Sb2S3, sheet, +2.4% uniaxial strain along a shortest lattice vector by PBE → CBM depth below vacuum 5.35 eV
Ti2W3 [C2/m] by PBE → density of states within about 0.2 eV of the Fermi energy 1.083 states/eV per atom
romarchite (SnO), relaxed from Cmce by LDA → C33 44.17 GPa, C44 29.99 GPa, E − E(P4/nmm) 0.040 meV/atom
Sn2CSi5 [Cmm2] by r2SCAN → cell volume per atom 20.4 Å³ per atom
Ti2Mo2Ge3Si5 [Amm2] by MACE-MPA-0 (machine-learned potential) (remark: without LO-TO splitting) → maximum zone-center phonon frequency (no LO-TO splitting) 367 cm^-1
HgTe [F-43m] by r2SCAN → cell volume per atom 35.6 Å³ per atom; vs measured: volume = 34.01 Å³/atom (diffraction)
double perovskite ReSr2LiO6 [Fm-3m] by PBEsol → ΔH_f -2.43 eV per atom
Al3As2Sb [I-4m2], ε_biax = +2% in the (001) plane, all other strains zero by PBE (remark: without LO-TO splitting) → maximum zone-center phonon frequency (no LO-TO splitting) 342 cm^-1
CuAl2 [I4/mmm] by PET-OMat-S (machine-learned potential) → cell volume per atom 14.5 Å³ per atom; vs measured: CuAl2 (I4/mcm): volume = 14.96 Å³/atom (diffraction)
baddeleyite-type TiO2 [P21/c] by HSE06 → calculated VBM–CBM gap 3.71 eV; vs measured: TiO2 (phase not stated): band gap = 3.2 eV (pure)
NiFeLi2O4 [I-4m2] by SevenNet-0 (machine-learned potential) → softest optical mode frequency at q = 0 (negative if unstable) 127.2 cm^-1
hcp Cu, (0001) biaxial strain, ε = +2% by r2SCAN → cell volume per atom 11.8 Å³ per atom; vs measured: unstrained Cu (Fm-3m): volume = 11.79 Å³/atom (293 K, diffraction)